According to PET-OMAD-S (machine-learned potential), hexagonal intermetallic MgLaTl [P-62m] (-1.6% uniaxial strain along [11-20]) has a volume of 27.2 Å³/atom. Measurements on unstrained MgLaTl (P-62m) find a volume of 28.07 Å³/atom (diffraction).
At the DFT-PBEsol level, hexagonal lithium hydride LiH [P63/mmc] shows a lowest optical phonon at the zone centre (negative if imaginary) of 355.0 cm⁻¹.
At the DFT-PBEsol level, rhombohedral ordered Sc0.5Ga0.5N [R-3m] shows an electron effective mass of 0.50 m_e.
According to DFT-PBEsol, monoclinic ordered W0.5Mo0.5O3 [P21] (+2% biaxial strain in the (001) plane) has a volume of 14.3 Å³/atom.
According to SevenNet-0 (machine-learned potential), monoclinic intermetallic Hf4PtZn [C2/m] (remark: without LO-TO splitting) has a highest zone-center phonon of 142 cm-1.
At the DFT-r2SCAN level, hexagonal Y3CF5 [P-62m] (at 6 GPa) (remark: doubtful) shows an electron effective mass of 0.44 m_e.
According to MACE-MPA-0 (machine-learned potential), high-temperature clinoenstatite (MgSiO3) [C2/c] has a formation energy of -2.96 eV/atom. When MgSiO3 (I) is measured, the formation enthalpy is -1548.9 kJ/mol (298.15 K, HF solution calorimetry).
At the DFT-PBEsol level, LaCrGe3 [P63/mmc] (-3% uniaxial strain along [11-20]) shows a density of states within about 0.2 eV of the Fermi level of 0.399 states/eV per atom, a spin polarisation near the Fermi level of -45.16 % and a largest spin moment on one atom of 1.458 μB. When unstrained LaCrGe3 (hexagonal BaNiO3-type, P63/mmc) is measured, the ordered moment is 1.25 μB (for Cr).
At the HSE06@PBE level, hexagonal Rb3Cl2Br [P-6m2] shows a calculated smallest direct gap of 5.351 eV.
At the PBE+D3(BJ) level, monoclinic HfTaS2Se2 [Pm] (+1.5% biaxial strain in the (100) plane) shows a lattice constant a of 5.897 Å, a lattice constant b of 3.553 Å, a lattice constant c of 6.181 Å, a density of 7.456 g/cm³, a mean distance to the nearest neighbour of 2.535 Å and a shortest distance from Se to its first shell of neighbours of 2.602 Å.
At the rev-vdW-DF2 level, 1T-TaSe2 [P-3m1] (remark: without LO-TO splitting) shows a highest zone-center phonon of 262 cm-1.
At the PET-OMat-S (machine-learned potential) level, hexagonal ordered W0.5Mo0.5N [P63/mmc] (+1.5% biaxial strain in the (0001) plane) shows a lowest optical phonon at the zone centre (negative if imaginary) of 74.21 cm⁻¹.
At the DFT-PBE level, Sc2InGa3N6 [Cm] shows a lattice constant a of 9.616 Å, a lattice constant b of 4.466 Å, a lattice constant c of 6.514 Å, a density of 5.972 g/cm³, a mean distance to the nearest neighbour of 2.037 Å and a β of the conventional cell of 98.20 °.
According to WC, trigonal barium nickel tantalum oxide Ba3NiTa2O9 [P-3m1] (remark: doubtful: it includes the strain energy of another functional's geometry) has a formation energy of -2.96 eV/atom.
According to DFT (LDA), hexagonal ordered CuSe0.5Te0.5 [P-6m2] (-1.6% uniaxial strain along [0001]) has a density of states within about 0.2 eV of the Fermi level of 0.538 states/eV per atom and a mean Fermi velocity of 6.868 10⁵ m/s.
According to DFT-PBEsol, VAlO3 [R32] (+1.5% biaxial strain in the (0001) plane) has a lattice constant a of 4.992 Å, a lattice constant c of 13.02 Å, a density of 4.465 g/cm³, a mean distance to the nearest neighbour of 1.930 Å, a shortest distance from V to its first shell of neighbours of 1.973 Å and a longest distance from V to its first shell of neighbours of 2.071 Å.
At the DFT-PBE level, tetragonal ordered Ga0.5Al0.5Sb [P-4m2] shows a volume of 30.1 Å³/atom.
According to PBE+U, orthorhombic rubidium cadmium vanadium fluoride RbCdVF6 [Imma] has a largest spin moment on one atom of 1.890 μB.
According to PET-MAD-S 1.6 (machine-learned potential), open-framework Si (Si24) has a shear modulus (Hill average) of 48.93 GPa, a Young's modulus (Hill average) of 121.5 GPa, an energy relative to the diamond structure of 125.9 meV/atom, a Poisson's ratio (Hill average) of 0.241, a Vickers hardness (empirical estimate) of 7.388 GPa and a longitudinal speed of sound in a polycrystal of 8.189 km/s. In experiments on Si (Fd-3m), the shear modulus is 64.1 GPa, the Young's modulus is 162 GPa, the Poisson's ratio is 0.23 (substrate, approximate), the microindentation hardness is 11.27 GPa and the longitudinal speed of sound is 9.2 km/s.
At the r2SCAN+rVV10 level, 1T-TiS2 (+1% biaxial strain in the (0001) plane) shows a strain normal to the (0001) plane of -0.476 %.
According to DFT-PBEsol, monoclinic yttrium gallium vanadium oxide Y2GaVO7 [Cm] (-2.25% uniaxial strain along [010]) has a longest distance from V to its first shell of neighbours of 1.741 Å and a mean transverse strain of 0.807 %.
According to MACE-MPA-0+D3(BJ) (machine-learned potential), tetragonal zinc tin oxide ZnSn3O4 [I4mm] has a volume of 17.9 Å³/atom.
At the PW91 level, Pd3AuSn2 [P-3m1] shows a volume of 18.1 Å³/atom.
At the DFT-PBE level, a 2D sheet of indium selenide InSe (-1.5% biaxial strain in its plane) shows an ionization potential of 6.03 eV.
According to HSE06@PBE, rhombohedral gallium aluminum oxide GaAlO3 [R32] has a calculated band gap of 5.47 eV. When GaAlO3 (alloy, R-3c) is measured, the band gap is 6.45 eV (film, XPS energy-loss onset).
At the GW (G₀W₀@LDA) level, HfSSe [P3m1] (+3% biaxial strain in the (0001) plane) shows a calculated smallest direct gap of 2.301 eV.
According to DFT-PBE, trigonal magnesium lead zinc sulfide MgPbZnS3 [P3m1] has a hole mass (harmonic mean over directions) of 0.399 m_e.
According to DFT-PBEsol, trigonal PbCdSb4O12 [P-31m] has a hole mass (harmonic mean over directions) of 1.399 m_e.
At the DFT-PBE level, monoclinic manganese iron phosphide Mn3FeP4 [Pm] shows a shortest distance from Fe to its first shell of neighbours of 2.234 Å and a longest distance from Fe to its first shell of neighbours of 2.360 Å.
According to PET-OMat-S (machine-learned potential), monoclinic hafnium titanium nitride HfTi2N3 [C2/m] (C2/m order) has a transverse speed of sound in a polycrystal of 4.122 km/s and an elastic Debye temperature of 625.5 K.
At the vdW-DF2 level, Co7PtPd6 [P4/mmm] shows a magnetic moment of 1.10 μB/atom.
At the DFT-r2SCAN level, Ba3Mn2O8 [R-3m] shows a largest spin moment on one atom of 1.678 μB.